Formula  Symmetry  Case  measured  Functional  Remark  V/N [A^3/atom]
hexagonal InGaO3  -  (11-20) plane strained biaxially by +0.8%  unstrained InGaO3 (P63/mmc): volume = 11.42 Å³/atom (diffraction)  DFT (PBEsol)  -  12
H3F2  P1  -  -  rVV10  -  11
SrLuAuS3  Cmcm  -  -  MACE-MPA-0 (machine-learned potential)  -  22
MgPd3Ag2  P-3m1  -  -  DFT (PBEsol)  -  16
Ti2SnPtS8  P3m1  -  -  r²SCAN+rVV10  -  20
NbMo3S8  R3m  -  -  r²SCAN+D3(BJ)  -  18
Cd2HgMnS4  R3m  -  -  PET-OMat-S (machine-learned potential)  not the ground state  25
zinc-blende aluminium nitride  -  uniaxial strain ∥ [001]: +1.5%  unstrained AlN (P63mc): volume = 10.43 Å³/atom (diffraction)  MS-B86bl  -  11
Y2Ag2ZnHgGa4  C222  -  -  r2SCAN meta-GGA  -  19
LaRu2Si2N  I4/mmm  uniaxial strain ∥ [110]: +3%  -  r²SCAN+SOC  -  16
AuIn5  P4/mmm  -  -  DFT (PBEsol)  -  24
CaZnSe2  R-3m  -  -  DFT (PBEsol)  -  22